r²SCAN predicts that the (001) surface of LuNiIr (space group Imma) (slab: large) has a N adsorption energy (r2SCAN) of -1.14 eV, an O adsorption energy (r2SCAN) of -1.61 eV and an E$_{ads}$(N) − E$_{ads}$(O) (r2SCAN) of 0.474 eV.
r2SCAN+rVV10 predicts that AgSb2Te3Cl (space group P21/m) has a calculated bandgap of 0.21 eV.
r²SCAN predicts that FePd$_3$ (space group I4/mmm) has a cell volume per atom of 14.4 Å^3/atom.
r2SCAN+rVV10 gives Na$_3$HoI$_6$ (space group C2) a shear modulus of elasticity of 8 GPa and a tensile modulus of 20 GPa.
G0W0@r2SCAN (with r2SCAN's spin-orbit coupling added) predicts that rhombohedral BiAlO$_3$ has a calculated min. direct gap (G0W0, incl. SOC) of 4.02 eV and a calculated difference between the direct and fundamental band gaps (G0W0+SOC) of 0.06 eV.
r2SCAN+rVV10 gives Sr3In11 (space group Immm) a net magnetization of 0.00 Bohr magnetons per atom.
r²SCAN predicts that Lu$_2$HgO$_4$ (space group C2/m) has an electron DOS mass of 1.28 m0, a density of states effective mass of holes m$_{dh}$ of 6.45 m0, a smallest splitting between the lowest and next conduction bands near the conduction band minimum of 1.68 eV, a m*$_e$ along the lightest axis of 0.71 m0, a heaviest principal electron mass of 3.11 m0 and an absolute CBM offset between spin channels of 0.00 eV.
r²SCAN gives Cu$_3$IO$_4$ (space group Fm$\bar{3}$m) a cell volume per atom of 12.5 Å^3/atom.
GGA-PBEsol gives Ti$_5$TaC$_5$ (space group C2/m) a shear modulus of elasticity of 171 GPa and a tensile modulus of 416 GPa.
r2SCAN+rVV10 gives Pt$_3$Bi$_4$Te$_2$ (space group P2$_1$) a formation enthalpy of -0.33 eV atom⁻¹.
the study of a defect (r2SCAN+rVV10, against HSE06's band edges, with one trapped carrier's self-interaction removed) predicts that an interstitial Na atom in W$_2$NCl$_9$ (space group P2$_1$/c) has a defect formation energy at mid-gap under the most favorable growth conditions of -0.49 eV and an energy to form the interstitial from its elemental reservoir at a mid-gap Fermi level of -3.84 eV.
the study of a defect (r2SCAN, along one configuration coordinate) predicts that Hg on Al's site in InAl3P4 (space group P-43m) has a full width at half maximum of the defect emission at 300 K of 0.18 eV.
r2SCAN+rVV10 predicts that CeHoSi (space group I4/mmm) (remark: 4f moments left out; the magnetic order is undecided) has a maximum magnetic moment on an individual atom of 0.46 Bohr magnetons, a volume magnetization μ$_{0M}$ of 0.12 T, an absolute DOS spin polarization at E$_F$ of 33 % and an energy gain of the FM state over the most stable alternative spin configuration of 0.0 meV per magnetic atom.
r2SCAN+rVV10 predicts that Mn$_2$TiS$_6$ (space group P$\bar{3}$m1) has a cell volume per atom of 18.6 Å^3/atom.
r²SCAN predicts that the (130) surface plane of Sc$_3$Sn$_7$ (space group Cmmm) has an electron work function of 4.28 eV.
r2SCAN, by a search for non-collinear orders gives Ca$_2$Ru$_2$O$_7$ (space group Fd$\bar{3}$m) a M$_{tot}$ (noncollinear) of 0.00 μB per formula unit.
a hybrid's calculation of manganese's light (HSE06 ΔSCF on r2SCAN+U's structure, scaled to measurement) predicts that Mg$_4$ZnO$_5$ (space group I4/m) (ion: Mn2+, site: Mg) has a Mn²⁺ emission energy of 1.652 eV.
r2SCAN+rVV10 predicts that La$_3$Zn$_2$Sn$_2$ (space group Immm) (face: (0 1 0)) has an E$_{surf}$ of the energetically most favourable (010) termination of 1.20 J/m².
r²SCAN gives Sc$_2$Ir$_3$Al (space group Cmmm) a formation enthalpy of -1.08 eV atom⁻¹.
r²SCAN predicts that Zr$_3$CuO (space group Cmcm) has an elongation of the equilibrium morphology of 1.04, a flatness of the crystal's equilibrium form of 1.1, a percentage of total facet area from the dominant form in the equilibrium morphology of 23 %, a mean surface energy of the equilibrium morphology of 1.774 J/m², a formation energy at a particle size of 5 nm of -1.045 eV atom⁻¹ and a sphericity of the Wulff shape of 0.95.
the study of a defect in HSE06 (with r2SCAN's lattice and size correction) predicts that substitutional Cl on the Te site in ZnBe$_3$Te$_4$ (space group P$\bar{4}$3m) has a donor ionisation energy E$_C$ − E$_D$ calculated with HSE06 of 0.88 eV, a HSE06 acceptor ionisation energy of the defect, measured from the top of the valence band of 1.81 eV and a HSE06 ionization energy of the deepest defect level, measured from the nearer band edge of 0.88 eV.
r2SCAN+rVV10 predicts that colquiriite LiCaAlF$_6$ has a net magnetization of 0.00 Bohr magnetons per atom.
QSGW with the vertex predicts that ferroelectric LiTaO3 (space group R3c) has a bandgap E$_g$ (QSGW + vertex) of 6.61 eV and a minimum vertical gap E$_g$,dir at the vertex-corrected QSGW level of 6.65 eV. In experiments on it, the band gap is 4.5 eV (UV absorption edge) and the smallest direct gap is 4.9 eV (298 K).
r²SCAN predicts that LaTa$_7$O$_{19}$ (space group P$\bar{6}$c2) has a bulk elastic modulus of 201 GPa.
r²SCAN gives Ta$_4$NiGa (space group P4/mcc) a formation enthalpy of -0.29 eV atom⁻¹.
r2SCAN+rVV10 predicts that Sc6CoBi2 (space group P-62m) has a cell volume per atom of 22.6 Å^3/atom.
r2SCAN+rVV10 gives LiTiPtAl (space group F$\bar{4}$3m) a formation enthalpy of -0.90 eV atom⁻¹.
r2SCAN+rVV10 gives the (20-1) surface of Sr3CaTi4O12 (space group C2) (remark: about 0.5 eV less on a face of like energy) a semi-local DFT electron affinity (EA) of 3.94 eV and an E$_{vac}$ − E$_{VBM}$ (semilocal DFT) of 6.45 eV.
r2SCAN+rVV10 gives the (130) surface of NiB (space group Cmcm) (no spin) an E$_{surf}$ of 2.34 J/m².
HSE predicts that cubic perovskite ThTaN$_3$ has a calculated direct band gap of 0.88 eV.
r²SCAN gives K$_2$GeAs$_2$ (space group Ibam) a shear modulus of elasticity of 11 GPa and a tensile modulus of 28 GPa.
r²SCAN predicts that Ni$_4$In (space group I4/m) has a minimum site-exchange energy of two unlike atoms of 0.55 eV.